At the r2SCAN-L level, Ga2Cu3Ag in P3m1, trigonal shows an atomic volume of 14.3 A^3/atom.
At the DFT (PBEsol) level, ordered Ga0.5Al0.5BN2 in Amm2, orthorhombic (-0.8% (001) biaxial strain) shows an atomic volume of 8.1 A^3/atom.
According to MACE-MPA-0+D3(BJ) (machine-learned potential), Sn3S4Se2 in P3m1, trigonal has an atomic volume of 23.5 A^3/atom.
At the HSE06 hybrid DFT level, ordered In0.2Ga0.8P in R3m, rhombohedral shows an atomic volume of 21.4 A^3/atom.
At the WC level, Sn2Rh in Fm-3m, cubic (-2% (001) biaxial strain) shows an atomic volume of 20.8 A^3/atom. Experiment gives unstrained Sn2Rh (I4/mcm) a volume of 19.37 Å³/atom (diffraction).
At the r2SCAN meta-GGA level, MnF3 in Pm-3m, cubic shows an atomic volume of 14.0 A^3/atom. As measured, MnF3 (C2/c) has a volume of 12.55 Å³/atom (diffraction).
At the DFT-LDA level, In2PtPd in Fm-3m, cubic shows an atomic volume of 16.9 A^3/atom.
According to r2SCAN meta-GGA, NaCl-type BaO (+1.6% [001] uniaxial strain) has an atomic volume of 21.5 A^3/atom.
According to DFT (PBEsol), Ta2BaAs2O11 in R-3m, rhombohedral (+2.4% (11-20) biaxial strain) has an atomic volume of 16.0 A^3/atom.
At the CHGNet 0.3.0 (machine-learned potential) level, CuNiSb2 in P-3m1, trigonal (-1% (11-20) biaxial strain) shows an atomic volume of 18.4 A^3/atom. Measurements on unstrained CuNiSb2 (P-3m1) find a volume of 18.26 Å³/atom (diffraction).
At the AM05 level, Pd3Zr in I4/mmm, tetragonal shows an atomic volume of 15.7 A^3/atom. In experiments on Pd3Zr (P63/mmc), the volume is 15.74 Å³/atom (diffraction).
At the HSE06 hybrid DFT level, Pt9TiHf2 in P-3m1, trigonal (-0.75% (0001) biaxial strain) shows an atomic volume of 15.5 A^3/atom.